DFT results

r2SCAN meta-GGA gives SnZr₂ in #194 (remark: with spin-orbit coupling) an energy relative to competing phases of 31 meV/atom.
r2SCAN+rVV10 gives In₂SbAs in #19 a volumetric mass density of 5.37 g/cc, an energy relative to competing phases of 91 meV/atom and a cohesive energy per atom of 2.98 eV per atom.
an estimate of Ce³⁺'s light (PBEsol ΔSCF and a learned potential's force constants, scaled to measurement) predicts that Al₈Y₉Sr₇Ba₈O₃₉N in #6 (site: Y1) has an estimated photon energy of 5d → 4f emission from trivalent cerium of 2.23 eV.
HSE06+D3 predicts that K₄Na₂O₆ in #61 has an energy relative to competing phases of 19 meV/atom.